Calculated properties

We ran DFT-r2SCAN on AcLuSe₃ (Cmcm) and found that its cell volume per atom is 28.0 Å^3/atom.
We ran r²SCAN+rVV10 on CaHg₄S₃Te₂ (R3m) and found that its cell volume per atom is 30.2 Å^3/atom.
We ran DFT-PBEsol on Sr3CaH8 (I4/mmm) and found that its cell volume per atom is 15.3 Å^3/atom.
We ran DFT-PBEsol on Rb₃Sc₃Te₄Se₂ (C2/m) and found that its cell volume per atom is 30.8 Å^3/atom.
When BaWF₆ (R3̄m) is calculated with PET-MAD-S 1.6 (machine-learned potential), the cell volume per atom is 14.9 Å^3/atom.
We ran vdW-DF-cx on Pb₂SnSeS₂ (C2/c) and found that its cell volume per atom is 26.8 Å^3/atom.
We ran rMS-RPBEl on VTa₄NbC₆ (P3m1) and found that its cell volume per atom is 10.8 Å^3/atom.
We ran SevenNet-l3i5 (machine-learned potential) on La2Cu2GeSn (P-6m2) and found that its cell volume per atom is 23.7 Å^3/atom.
We ran DFT-PBEsol on CsRbH₂S₂ (Pm) and found that its cell volume per atom is 27.7 Å^3/atom.
We ran MEAM (force field) on Ti₃Pd₅ (P4/mmm) (under biaxial strain of +1.5% in the (001) plane) and found that its cell volume per atom is 15.4 Å^3/atom.
We ran DFT-PBEsol on KAlSnO4 (I-4) and found that its cell volume per atom is 17.6 Å^3/atom.
When anti-CdI2-type Ti₂O is calculated with HISS, the cell volume per atom is 11.8 Å^3/atom.
We ran DFT-PBEsol on cubic ReO₃ (at p = 6 GPa) and found that its cell volume per atom is 12.9 Å^3/atom. Experimentally, ReO3 (Pm-3m) at ambient pressure has a volume of 13.02 Å³/atom (diffraction).
We ran PET-OMat-S+D3(BJ) (machine-learned potential) on NaTaSe₂ (P6̄m2) and found that its cell volume per atom is 19.7 Å^3/atom.
We ran SCAN on Mo₂GeSi₃ (P4/mmm) and found that its cell volume per atom is 13.7 Å^3/atom.
When BaSe₂S (P4̄2₁m) (under uniaxial strain of -3% in the [100] direction) is calculated with DFT-HSE06, the cell volume per atom is 27.9 Å^3/atom.
When Pd₅Hg (C2/m) is calculated with DFT-PBEsol, the cell volume per atom is 15.3 Å^3/atom.
When beta-Nb₂N is calculated with DFT-r2SCAN, the cell volume per atom is 13.5 Å^3/atom.
We ran DFT (LDA) on Ba₂GeO₄ (I4/mmm) (under uniaxial strain of +2% in the [001] direction) and found that its cell volume per atom is 14.3 Å^3/atom.
When Ag₃PdNi (P2/m) (at p = 4 GPa) is calculated with DFT-PBEsol, the cell volume per atom is 14.6 Å^3/atom.
We ran SCAN+rVV10 on NbW₂Mo (F4̄3m) and found that its cell volume per atom is 16.0 Å^3/atom.
We ran revTPSS on Mo₂P₃ (P6̄m2) (under biaxial strain of +2.25% in the (0001) plane) and found that its cell volume per atom is 15.8 Å^3/atom.
When SrPb₂Bi (P4/mmm) is calculated with DFT-r2SCAN, the cell volume per atom is 31.8 Å^3/atom.
We ran DFT-PBEsol on Hg₂Mg₄S₃Se₃ (P3m1) and found that its cell volume per atom is 25.2 Å^3/atom.
We ran optB88-vdW on Ti₃S₂Se₄ (P3m1) (under biaxial strain of +0.5% in the (0001) plane) and found that its cell volume per atom is 21.8 Å^3/atom.
We ran DFT (LDA) on TiPtIn (P6₃/mmc) and found that its cell volume per atom is 16.6 Å^3/atom.
When Ba2SrWO6 (C2/m) is calculated with PET-OMat-S (machine-learned potential), the cell volume per atom is 16.5 Å^3/atom.
We ran DFT-r2SCAN on HfZr₃P₄ (Pm3̄m) and found that its cell volume per atom is 18.3 Å^3/atom.
We ran rev-vdW-DF2 on Lu₃ScB₈ (P6/mmm) (under biaxial strain of +2% in the (112̄0) plane) and found that its cell volume per atom is 11.1 Å^3/atom.
When NbNiCu₂ (Pmmn) is calculated with DFT-PBEsol, the cell volume per atom is 12.6 Å^3/atom.
We ran DFT-r2SCAN on FrK₃I₄ (Cmmm) and found that its cell volume per atom is 49.2 Å^3/atom.
We ran DFT-HSE06 on Hg₃Zn₂Te₅ (I4̄m2) (under uniaxial strain of +1.2% in the [001] direction) and found that its cell volume per atom is 32.8 Å^3/atom.